Task: estimate the GGA-PBEsol result for Mo5Ge3 in I4/mcm (-1.5% uniaxial strain along [001]).
Answer: volume per atom 14.7 Å³ per atom

Task: estimate the EAM (force field) result for Pd2Pt2Cu in Cmcm.
Answer: volume per atom 14.0 Å³ per atom

Q: What does r2SCAN+D3(BJ) give for GeCl4 in C2/c?
A: The volume per atom is 28.5 Å³ per atom.
Measurements on GeCl4 (P21/c) find a volume of 29.76 Å³/atom (193 K, diffraction).

Q: What does GGA-PBEsol give for MgPd4Zn2Ga in Cmmm?
A: The volume per atom is 14.2 Å³ per atom.

Q: What does PET-OMat-S (machine-learned potential) give for TiCuNiGa in F-43m?
A: The volume per atom is 13.1 Å³ per atom.

Q: What does HSE06 give for Hf3Pd4Si4 in Immm?
A: The volume per atom is 15.8 Å³ per atom.

Task: estimate the PET-OMat-S+D3(BJ) (machine-learned potential) result for C6N6O3 in P2_1 (at 2 GPa).
Answer: volume per atom 11.6 Å³ per atom

Q: What does CHGNet 0.3.0+D3(BJ) (machine-learned potential) give for CuAlS2 in Cm?
A: The volume per atom is 18.0 Å³ per atom.
Experimentally, CuAlS2 (I-42d) has a volume of 18.38 Å³/atom (diffraction).

Task: estimate the r²SCAN result for ordered In0.8Al0.2P0.2As0.8 in Cm (-1% biaxial strain in the (001) plane).
Answer: volume per atom 26.3 Å³ per atom

Q: What does LDA give for BaF2 in P6_3/mmc (at 8 GPa)?
A: The volume per atom is 14.3 Å³ per atom.
In the lab, BaF2 (Fm-3m) at ambient pressure shows a volume of 19.86 Å³/atom (diffraction).

Q: What does GGA-PBEsol give for 1T-PdSe2 (+1% uniaxial strain along [1-100])?
A: The volume per atom is 19.2 Å³ per atom.
In experiments on unstrained PdSe2 (Pbca), the volume is 21.20 Å³/atom (diffraction).

Task: estimate the HSE06 result for Au5Cu3 in I4mm (at 2 GPa).
Answer: volume per atom 15.4 Å³ per atom

Task: estimate the rev-vdW-DF2 result for SnO in Pnma.
Answer: volume per atom 19.2 Å³ per atom
When SnO (P4/nmm) is measured, the volume is 17.48 Å³/atom (diffraction).

Q: What does r²SCAN give for Ba2ScTaO6 in P4/mmm (-1% uniaxial strain along [001])?
A: The volume per atom is 14.0 Å³ per atom.

Q: What does optPBE-vdW give for Ir3Co4Rh in P4mm?
A: The volume per atom is 12.8 Å³ per atom.

Q: What does r2SCAN+D3(BJ)-ATM give for 6R-TaSe2 (at 4.5 GPa)?
A: The volume per atom is 20.3 Å³ per atom.
When TaSe2 (P63/mmc) at ambient pressure is measured, the volume is 21.58 Å³/atom (diffraction).

Q: What does GGA-PBEsol give for CuSn3 in Pm-3m?
A: The volume per atom is 22.6 Å³ per atom.

Task: estimate the GGA-PBEsol result for UIr2Si2 in I4/mmm.
Answer: volume per atom 15.9 Å³ per atom
When UIr2Si2 (P4/nmm) is measured, the volume is 16.25 Å³/atom (diffraction).

Task: estimate the HSE06 result for YGeNO2 in I212121.
Answer: volume per atom 10.8 Å³ per atom

Q: What does HSE06 give for Ta3V3In2 in I4mm?
A: The volume per atom is 17.0 Å³ per atom.

Q: What does r²SCAN give for MgLa2N in P63/mmc?
A: The volume per atom is 26.5 Å³ per atom.

Q: What does GGA-PBEsol give for AuCu6In in P-6m2?
A: The volume per atom is 13.2 Å³ per atom.

Task: estimate the r²SCAN result for RbCuInF6 in P-31m.
Answer: volume per atom 17.5 Å³ per atom

Q: What does GGA-PBEsol give for Ca3MgGe6 in Pm?
A: The volume per atom is 26.1 Å³ per atom.

Q: What does MACE-MPA-0 (machine-learned potential) give for Re4Fe2PdNi3 in P4mm?
A: The volume per atom is 13.1 Å³ per atom.

Q: What does MS1 give for RuPdSb in F-43m?
A: The volume per atom is 18.2 Å³ per atom.

Q: What does GGA-PBEsol give for KAg2PCl6 in R3 (+3% biaxial strain in the (0001) plane)?
A: The volume per atom is 27.0 Å³ per atom.

Task: estimate the HSE06 result for WO3 in Pm-3m (at 10 GPa).
Answer: volume per atom 13.1 Å³ per atom
Measurements on WO3 (P21/c) at ambient pressure find a volume of 13.22 Å³/atom (diffraction).

Q: What does GGA-PBEsol give for Ni2AuZn in I4/mmm (-1.5% biaxial strain in the (001) plane)?
A: The volume per atom is 12.6 Å³ per atom.

Q: What does PET-OMAD-S (machine-learned potential) give for LiIn2Se3I in Cm?
A: The volume per atom is 29.3 Å³ per atom.

Q: What does GGA-PBEsol give for Ca3Mo2O7 in I4/mmm?
A: The volume per atom is 12.4 Å³ per atom.

Q: What does GGA-PBEsol give for PbZnSe2 in P4/mmm?
A: The volume per atom is 23.7 Å³ per atom.